Computed values

TaMnIr2 (No. 123); r²SCAN; formation energy from the elements: -0.60 eV atom⁻¹
AlTi4N3 (P63/mmc); r²SCAN; electron-phonon resistivity at 300 K: 45.3 micro-ohm cm [experiment: resistivity = 261 μΩ cm (295 K, research group's compilation)]
ordoñezite (ZnSb2O6), (100) facet; r²SCAN; specific surface energy: 1.33 J m⁻²
(102)-oriented Rb2ErCl5 surface (No. 62); r2SCAN+rVV10; specific surface energy: 0.22 J m⁻²